CdF3H3Ti [Pmmm, No. 47], +2.4% uniaxial strain parallel to [010] by PBEsol => a-axis length 3.635 angstrom, b 3.911 angstrom, unit cell dimension c 8.626 angstrom, mass per unit volume 2.983 g/cc, mean nearest-neighbor separation 1.853 angstrom, d_min(Cd–first shell) 1.817 angstrom
N6Nb5Ta [Imm2, No. 44] by PBEsol => ΔHf -1.38 eV/atom
orthorhombic NiGe [Pnma], -2.4% biaxial strain in the (100) plane by PBEsol => a-axis length 5.474 angstrom, b 3.359 angstrom, unit cell dimension c 5.596 angstrom, mass per unit volume 8.476 g/cc, mean nearest-neighbor separation 2.323 angstrom, d_min(Ge–first shell) 2.323 angstrom [experimental value: NiGe (Pnma): a = 5.4, b = 3.45, c = 5.85 Å (powder, X-ray diffraction, on the paper's own axes)]
LaSc2 [Fd-3m, No. 227] by PET-OMAD-S (machine-learned potential) => lowest optical phonon frequency at Γ (imaginary shown as negative) -134.8 cm-1
ScInSi2O7 [C2] by r²SCAN0 => calculated band gap 6.61 eV
Au2MgO4Si [P-3m1, No. 164] by PBE (remark: doubtful) => unit cell dimension c 15.54 angstrom
ordered Hf0.5Ti0.5C [R-3m, No. 166] by vdW-DF-cx => DOS within ~0.2 eV of EF 0.147 states/eV per atom
Sr2ZrSnO6 [I4/m] by PBE => me* 0.50 m_e